DFT results

Ca1 Mg6 Sb6 Sr2 (space group P-31m, #162) was studied in PBEsol, where its ε(0) equals 16.4.

Within optB86b-vdW, Sc2 Y1 (space group R-3m, #166) is found to have a cell volume per atom of 26.1 Å^3/atom.

Within HSE06, S1 Te1 Tl1 (space group P1, #1) ((001) biaxial strain, ε = +2.25%) is found to have a computed smallest direct gap of 1.681 eV.

Within HSE06, Br6 K2 La1 Rb1 (space group R3, #146) ((0001) biaxial strain, ε = +1%) is found to have a computed E_g of 5.71 eV.

Within HSE06, Ti2NbAl3 (space group P-6m2) is found to have a computed E_g of 0.00 eV.

F1 N1 Si1 Sn1 Sr6 (space group F-43m, #216) was studied in SevenNet-0+D3(BJ) (machine-learned potential), where its cell volume per atom equals 27.2 Å^3/atom.

Ba2CaWO6 (space group C2/m) was studied in r2SCAN, where its ε(0) equals 26.1.

Within LDA, Ge4 Ta3 Ti1 Zr4 (space group I-42m, #121) is found to have a formation energy from the elements of -0.74 eV per atom.

Cd3 Fe1 Ir2 (space group P4/mmm, #123) was studied in PBEsol (remark: not the ground state), where its electronic DOS in a window of about ±0.2 eV centered on the Fermi energy equals 0.676 states/eV per atom, its spin polarization near E_F equals -55.48 %, its Hill shear modulus equals 41.89 GPa, its E_Hill equals 115.5 GPa, its second-order elastic constant C11 equals 161.0 GPa and its second-order elastic constant C12 equals 151.4 GPa.

Within PET-OMAD-S (machine-learned potential), rutile-type IrO2 ((110) biaxial strain, ε = -2.4%) is found to have a cell volume per atom of 10.2 Å^3/atom. As measured, unstrained IrO2 (P42/mnm) has a volume of 10.68 Å³/atom (diffraction).

Within PBEsol, WC-type NbN (space group P-6m2, #187) is found to have a cell volume per atom of 10.7 Å^3/atom. Measurements on NbN (P-6m2) find a volume of 10.44 Å³/atom (diffraction).

Within r2SCAN, Au1 Cs2 I1 (space group R-3m, #166) is found to have a cell volume per atom of 53.6 Å^3/atom.

Within HSE06+BSE, Li5HF4 (space group R-3m) is found to have an exciton binding energy (lowest direct state) of 1.807 eV, an E_opt (first bright exciton) of 5.239 eV and a n_BSE(589 nm) of 1.596.

Cs1 In1 S2 (space group I-4m2, #119) was studied in MACE-MPA-0 (machine-learned potential), where its wavenumber of the lowest-lying optical phonon at the Brillouin zone centre (negative if imaginary) equals 50.11 cm-1.

Within PET-MAD-S 1.6 (machine-learned potential), ordered Mg0.5Zn0.5S (space group I-42d, #122) is found to have a formation energy from the elements of -1.34 eV per atom.

Within rSCAN, rock-salt CsF (space group Fm-3m) (+0.8% uniaxial strain along [001]) is found to have an electron effective mass m* of 0.42 m0.

Within rMS-RPBEl, Hg1 K2 Te1 (space group Fm-3m, #225) is found to have a formation energy from the elements of -0.78 eV per atom.

C4 Hf3 Nb1 (space group P4/mmm, #123) was studied in SCAN, where its electronic DOS in a window of about ±0.2 eV centered on the Fermi energy equals 0.202 states/eV per atom.

Mo4 W5 (space group I4/mmm, #139) was studied in MACE-MPA-0 (machine-learned potential) (remark: without LO-TO splitting), where its highest-frequency Γ mode without LO–TO splitting equals 244 cm-1.

Within HSE06, ordered AgScS1.5Se0.5 (space group C2, #5) is found to have a computed smallest direct gap of 3.065 eV.

Ca1 Cl1 I3 Rb2 (space group Immm, #71) was studied in r2SCAN, where its formation energy from the elements equals -2.06 eV per atom.

Mg4 Sc1 Sr1 (space group F-43m, #216) was studied in WC, where its formation energy from the elements equals -0.02 eV per atom.

Within BEEF-vdW, K3ScV2O8 (space group P-3m1) is found to have a computed smallest direct gap of 3.128 eV.

ordered Sr0.75Ca0.25Br2 (space group I4/mmm, #139) (ε_[001] = +3%, uniaxial) was studied in HSE06 (remark: without LO-TO splitting), where its highest-frequency Γ mode without LO–TO splitting equals 150 cm-1.